DFT results

r2SCAN+rVV10 gives Rb2TeS (Pnma) a mass density of 3.85 g cm⁻³, an E_hull (compound itself excluded from the hull) of 2 meV/atom and a cohesive energy of 2.89 eV per atom.
r2SCAN+rVV10 predicts that the (1 0 2) surface plane of YZnPO (P4/nmm) has an IP of 4.1 eV.
r2SCAN predicts that U₄Ir₇Ge₆ (Im-3m) has a heat of formation of -0.7 eV per atom.
HSE06 gives CaMg₂N₂ (P-3m1) a computed band gap Eg of 3.3 eV. Measurements on CaMg2N2 (P-3m1) find a band gap of 3.2 eV (trigonal P-3m1, powder, 300 K, diffuse reflectance).
r2SCAN+U+rVV10 predicts that Na₄Ni₅O₁₀ (P-1) (remark: the magnetic order is undecided) has a maximum on-site magnetic moment of 1.66 μ_B, a spontaneous magnetization of 0.00 T and an E(lowest non-FM order) − E(FM) of -3 meV per magnetic atom.
HSE06 gives K2Dy4Cu4Se9 (C2/m) (remark: 4f levels left out) a computed smallest direct band-gap energy Eg,dir of 1.78 eV and a computed fundamental gap including spin–orbit effects of 1.50 eV.
r2SCAN gives Ni2Pd13 (P-1) a mass density of 11.43 g cm⁻³, an E_hull (compound itself excluded from the hull) of 12 meV/atom, a cohesive energy of 4.17 eV per atom and a Fermi-level density of states of 1.05 per eV per atom.
r2SCAN predicts that Ca₂AuGa₅ (Amm2) has a mass density of 6.25 g cm⁻³, an E_hull (compound itself excluded from the hull) of 12 meV/atom, a cohesive energy of 3.29 eV per atom and a Fermi-level density of states of 0.31 per eV per atom.
r2SCAN predicts that BaIn₂ (Imma) has a mass density of 6.23 g cm⁻³, an E_hull (compound itself excluded from the hull) of -74 meV/atom, a cohesive energy of 2.93 eV per atom and a Fermi-level density of states of 0.19 per eV per atom.
GW (G0W0@r2SCAN) predicts that hafnon (HfSiO₄) (start: r²SCAN) has a computed band gap Eg of 8.2 eV. Experimentally, HfSiO4 (amorphous) has a band gap of 6.0 eV.
r2SCAN predicts that YZr₂Sn (Cmcm) has an incompressibility of 76 GPa.
HSE06 gives Cu₂HgSiTeS₃ (Cm) a computed smallest direct band-gap energy Eg,dir of 1.34 eV, a mass density of 5.58 g cm⁻³ and an E_hull (compound itself excluded from the hull) of 82 meV/atom.